Calculated properties

Compound & Symmetry & Case & Theory & Ionization potential [eV] & measured \\
\hline
orthorhombic In$_2$GaAl$_2$Sb$_5$ & Imm2 & (1 0 0) surface plane, 4.5 Å thick film & DFT (PBEsol) & 4.90 & - \\
Zn2SSe & P63mc & (10-10) surface, 6.7 Å film & DFT (PBEsol) & 5.59 & - \\
NaCl-type SnSe & - & (0 0 1) surface plane, 12.1 Å thick film & HSE06 hybrid DFT & 4.39 & SnSe (orthorhombic (GeS-type, Pnma)): ionisation energy = 4.92 eV ((100) face, XPS secondary cut-off) \\
cadmoselite (CdSe) & - & (10$\bar{1}$0) surface plane, 11.2 Å thick film & r2SCAN meta-GGA & 5.93 & CdSe (P63mc): ionisation energy = 6.65 eV \\